1. ZnAuY4 in P4/mmm, tetragonal: DFT (PBEsol) density of states within about 0.2 eV of the Fermi level 1.520 states/eV per atom, shear modulus (Hill average) 26.91 GPa, Young's modulus (Hill average) 69.55 GPa, elastic constant C11 84.76 GPa, elastic constant C12 44.13 GPa, elastic constant C13 43.20 GPa
2. Si2PN3 in P21, monoclinic: revTPSS mean electron effective mass 0.53 electron masses
3. WTa2Te3S3 in Cm, monoclinic: rev-vdW-DF2 formation energy -0.6 eV per atom
4. FeSbO4 in I41md, tetragonal: r2SCAN meta-GGA mean electron effective mass 0.60 electron masses
5. InKBr3 in R3, rhombohedral, lattice parameters set to KInCl3 values: DFT (PBEsol) mean electron effective mass 0.30 electron masses
6. Co2Ba3O6 in I4/mmm, tetragonal: r2SCAN meta-GGA spin polarisation near the Fermi level -75.63 %, largest spin moment on one atom 2.569 μB
7. PtRu7W2 in P3m1, trigonal: DFT (PBEsol) density 15.09 g/cm³, mean distance to the nearest neighbour 2.648 Å, lattice constant a 2.727 Å, lattice constant c 21.71 Å, mean distance from the Pt site to its 12 nearest neighbours 2.745 Å
8. Hf3TiO8 in Pmmm, at 1.5 GPa: r2SCAN meta-GGA longest distance from Ti to its first shell of neighbours 2.132 Å, change in volume -0.538 %
9. Nb2SSeTe2 in P3m1, trigonal, ordering with P3m1 symmetry, 27% of pairs unlike: MACE-MPA-0 (machine-learned potential) (remark: doubtful: it includes the strain energy of another functional's geometry) formation energy -0.7 eV per atom
10. K2GeCl6 in I4/m, tetragonal: PBEsol+D3 (remark: doubtful) theoretical smallest direct gap 1.392 eV
11. AlYLaMg in P4/nmm, tetragonal: HSE06 hybrid DFT density of states within about 0.4 eV of the Fermi level 0.586 states/eV per atom
12. C6H5BrN2 in P-1: optPBE-vdW (remark: doubtful) hole mass (harmonic mean over directions) 4.620 m_e
13. Al8Pd7Ni in Cm, monoclinic: HSE06 hybrid DFT density of states within about 0.4 eV of the Fermi level 0.318 states/eV per atom
14. GaAl3O4 in C2, monoclinic, -2% (001) biaxial strain: PET-OMat-S (machine-learned potential) energy relative to the unstrained cell 10.25 meV/atom, mean in-plane stress, positive in tension -6.330 GPa
15. TiAl2 in Pmmn, -1.5% biaxial strain in the (001) plane: r2SCAN meta-GGA lattice constant a 3.038 Å, lattice constant b 3.711 Å, lattice constant c 8.530 Å, density 3.517 g/cm³, mean distance to the nearest neighbour 2.780 Å, shortest distance from Ti to its first shell of neighbours 2.784 Å [measured: unstrained TiAl2 (I41/amd): density 3.512 g/cm³ (X-ray density)]
16. TaW2S2Se4 in P3m1, at 2 GPa: HSE06+D3(BJ) theoretical band gap 0.0 eV
17. NaBaVF6 in P312, -0.5% biaxial strain in the (0001) plane: DFT-LDA volume 15 Å³ per atom
18. α-N in Pa-3: r2SCAN+D3(BJ) (remark: doubtful: the pseudopotential, basis or grid may have caused an error) mean electron effective mass 1.72 electron masses
19. PtCsF6 in R-3m, rhombohedral: DFT (PBEsol) bulk modulus 16 GPa
20. Ti2FeS4 in C2/m, monoclinic, at 2 GPa: DFT (PBEsol) lattice constant a 12.17 Å, lattice constant b 3.304 Å, lattice constant c 5.634 Å, density 4.598 g/cm³, mean distance to the nearest neighbour 2.285 Å, mean distance from the Fe site to its 6 nearest neighbours 2.248 Å [measured: Ti2FeS4 (heideite, C2/m) at ambient pressure: density 3.95 g/cm³; Ti2FeS4 (monoclinic Cr3S4 type, C2/m): a = 5.949, b = 3.418, c = 11.509 Å (I2/m setting, powder XRD, on the paper's own axes)]
21. C16H10CdN4O2 in P-1, triclinic: HSE12s theoretical band gap 3.2 eV
22. Sc2GeSe4 in C2/m, monoclinic: r2SCAN meta-GGA formation energy -1.4 eV per atom
23. In4Al2P3As3 in P3m1: r2SCAN meta-GGA hole mass (harmonic mean over directions) 0.181 m_e, shear modulus (Hill average) 35.50 GPa, Young's modulus (Hill average) 90.82 GPa, elastic constant C11 122.5 GPa, elastic constant C12 44.54 GPa
24. Pb3MgS3Se in R3m, rhombohedral, +1.5% (0001) biaxial strain: DFT (PBEsol) onset of strong absorption (10 per μm) 1.912 eV, reflectance at 589 nm 47.41 %, refractive index at 589 nm 5.284, extinction coefficient at 589 nm 0.840, refractive index at 193 nm 1.280, extinction coefficient at 193 nm 1.636
25. TiSTe in I212121, orthorhombic: MACE-MPA-0 (machine-learned potential) (remark: without LO-TO splitting) highest zone-center phonon frequency 367 cm⁻¹
26. AlInAg2SSe3 in P1, triclinic: HSE06 hybrid DFT density 5.095 g/cm³, mean distance to the nearest neighbour 2.419 Å, lattice constant a 5.988 Å, lattice constant b 6.051 Å, lattice constant c 7.028 Å, mean distance from the Ag site to its 4 nearest neighbours 2.652 Å
27. TaRhCoCd in I-4m2: BEEF-vdW density of states within about 0.2 eV of the Fermi level 0.471 states/eV per atom, mean Fermi velocity 4.209 10⁵ m/s
28. BiLuO4 in P21/c, monoclinic: DD-RSH-CAM theoretical smallest direct gap 3.268 eV
29. VTiN2 in R-3m, rhombohedral, -1.5% (0001) biaxial strain: PET-OMat-S (machine-learned potential) energy relative to the unstrained cell 6.259 meV/atom, mean in-plane stress, positive in tension -7.252 GPa
30. Al3Mn3SiGe2 in Amm2, orthorhombic: MACE-MPA-0 (machine-learned potential) formation energy -0.2 eV per atom
31. SnS in Imm2: HSE06 hybrid DFT (remark: doubtful) theoretical smallest direct gap 1.409 eV [measured: SnS (alpha-SnS, orthorhombic Pnma): smallest direct gap 1.39 eV (single crystal, 27 K, spectroscopic ellipsometry)]
32. SnSeO in P3m1, trigonal: r2SCAN+D3(BJ) volume 18 Å³ per atom